Simulation summary

When NbWSn2S8 (Cm) is calculated with optB86b-vdW (remark: doubtful: it includes the strain energy of another functional's geometry), the ΔHf is -0.6 eV per atom.
When TiRuNb2O8 (C222) is calculated with MACE-MPA-0 (machine-learned potential), the ΔHf is -2.4 eV per atom.
We ran GGA-PBEsol on TaNbP2 (Cm) and found that its ΔHf is -1.1 eV per atom.
We ran PET-OMat-S (machine-learned potential) on HfIrSi2 (Pmn21) and found that its ΔHf is -0.7 eV per atom.
We ran GGA-PBEsol on Zn6SeSTe4 (C2) and found that its ΔHf is -0.5 eV per atom.
When BaCu2As2 (I4/mmm) is calculated with GGA-PBEsol, the ΔHf is -0.5 eV per atom.
When Ti3Nb3Al2C4 (P-3m1) is calculated with GGA-PBE (remark: doubtful: it includes the strain energy of another functional's geometry), the ΔHf is -0.7 eV per atom.
We ran GGA-PBE on Sn2Si3CGe4 (Imm2) and found that its ΔHf is 0.3 eV per atom.
When TiAg (P4/nmm) is calculated with WC (remark: doubtful: it includes the strain energy of another functional's geometry), the ΔHf is -0.1 eV per atom. In the lab, it shows a formation enthalpy of -3.199 kJ/mol (powder, direct synthesis calorimetry).
We ran MACE-MPA-0 (machine-learned potential) on Rb4IrCuC4 (P-3m1) and found that its ΔHf is 0.1 eV per atom.
When Sr2HfTiO6 (P4/mmm) is calculated with GGA-PBEsol, the ΔHf is -3.4 eV per atom.
We ran LDA on I-AuBr and found that its ΔHf is -0.2 eV per atom. In experiments on AuBr (phase not stated), the formation enthalpy is -14 kJ/mol, or -0.0726 eV/atom (298 K).